Calculated properties

Sc₂Mn₂Se₅ (P2/c)
functional: r2SCAN+rVV10
density: 5.00 g/cm³
energy above competing phases: 18 meV/atom
cohesive energy: 4.70 eV/atom

Nb6BiSb (Fmmm), (511) surface
functional: r2SCAN meta-GGA
work function: 4.0 eV

Na3Fe5O12 (I41/acd)
functional: r2SCAN+U
density: 3.93 g/cm³
energy above competing phases: 160 meV/atom
states at Fermi level: 0.26 per eV per atom

Bi₂CdAu₂Cs₂ (I4/mmm)
functional: r2SCAN meta-GGA
energy of formation: -0.3 eV per atom

IrMg₃O₆ (R-3)
functional: r2SCAN meta-GGA
calculated band gap: 0.9 eV

SbS2F6 (P21/c)
functional: r2SCAN+rVV10
net moment: 0.0 μB per atom

Mo₂O₃(01-12) slab (R-3c)
functional: r2SCAN meta-GGA
work function: 3.9 eV

lacunar spinel GeV₄S₈
functional: r2SCAN meta-GGA
remark: the magnetic order is undecided
net moment: 0.0 μB per atom

Sn₃ZnSb₂(013) slab (Pmma)
functional: r2SCAN+rVV10
surface energy: 0.7 J/m²

PaRbS₃ (Cmcm)
functional: HSEsol
calculated band gap: 2.6 eV

NaCl-type LaO, no spin
functional: r2SCAN meta-GGA
shear modulus: 65.9 GPa
Young's modulus: 170 GPa

Pd₃Ni₂(001) slab (P4/nmm)
functional: DFT (PBEsol)
work function: 5.1 eV

GeSe₃S (P1)
functional: r2SCAN+rVV10
calculated least direct gap: 0.97 eV

Mn₃BaS₄ (P3₁21)
functional: PET-OMat, harmonic, on a structure that the potential relaxed and DFT didn't
lowest optical phonon at Γ (negative if imaginary) by a learned potential: 32 cm⁻¹
highest phonon at Γ without the LO shift by a learned potential: 320 cm⁻¹
lowest phonon among the waves that double the cell (negative if imaginary) by a learned potential: 19 cm⁻¹
most imaginary phonon (negative, or 0 if there is none) by a learned potential: 0 cm⁻¹
top of the phonon spectrum by a learned potential: 323 cm⁻¹
mean phonon frequency by a learned potential: 168 cm⁻¹

Pd₆FeTi (P6₃/mmc)
functional: r2SCAN meta-GGA
net moment: 0.5 μB per atom

Hf₂SrH₆ (P4/nmm)
functional: r2SCAN meta-GGA
density: 8.04 g/cm³
energy above competing phases: 61 meV/atom
cohesive energy: 3.69 eV/atom
states at Fermi level: 0.33 per eV per atom

FrAcPo2 (Fm-3m)
functional: r2SCAN+rVV10
density: 8.90 g/cm³
energy above competing phases: 275 meV/atom

Ta₃Si (P4₂/n)
functional: r2SCAN meta-GGA
energy of formation: -0.5 eV per atom
experiment: formation enthalpy = -37 kcal/mol (298 K)

NbRh₂NaO₆ (Pnma)
functional: r2SCAN meta-GGA
calculated least direct gap: 1.42 eV

ScCa₂AsS₂ (I4/mmm)
functional: the RPA on formation and cohesion (on r2SCAN's orbitals)
formation energy by the RPA: -2.05 eV per atom
cohesive energy by the RPA: 4.60 eV per atom

Cr₄NiMgS₈(001) slab (I-4m2)
functional: r2SCAN meta-GGA
remark: may be polar
surface energy: 0.8 J/m²

zavaritskite (BiOF)
functional: r2SCAN meta-GGA
volume: 15 Å³ per atom
experiment: volume = 14.66 Å³/atom (diffraction)

YZrAsS5 (P21/c), no spin
functional: r2SCAN+rVV10
energy of formation: -1.5 eV per atom

Fe₄NbZr (F-43m), double counting: fixed, bands: r2scan, kelvin: 600
functional: r2SCAN+DMFT at 600 K with a fixed double counting, paramagnetic
paramagnet's gap by DMFT: 0.0 eV
paramagnet's largest lasting local moment along one axis by DMFT: 0.76 μB
largest instantaneous local moment along one axis by DMFT: 1.97 μB